Computed values

With r2SCAN, we obtain for cubic NaLiMgSn (F-43m, #216) a total magnetic moment per atom of 0.00 Bohr magnetons per atom.
In experiments on K2WO4 (C2/m), the volume is 18.36 Å³/atom (diffraction). Calculations on monoclinic K2WO4 (C2/m, #12) with r2SCAN yield a cell volume per atom of 18.3 Å^3/atom.
With r2SCAN, we obtain for orthorhombic ScTcSi (Pnma, #62) a total magnetic moment per atom of 0.00 Bohr magnetons per atom.
With r2SCAN+rVV10, we obtain for monoclinic Cs2PbSn (Cc, #9) a formation enthalpy of -0.41 eV atom⁻¹.
Calculations on LiGeP (R3m) with HSE06 yield a calculated direct band gap of 2.05 eV.
With PBE, we obtain for PdPtAl (Pnma) an elastic shear modulus of 54.2 GPa and an elastic modulus (E) of 148 GPa.
With PBE, we obtain for tetragonal Ba2SbH (I-42d, #122) a total magnetic moment per atom of 0.00 Bohr magnetons per atom.
In the lab, CoSO4·H2O (C2/c) shows a volume of 9.86 Å³/atom (diffraction). Calculations on cobaltkieserite (CoSO4·H2O) with PBE yield a cell volume per atom of 10.3 Å^3/atom.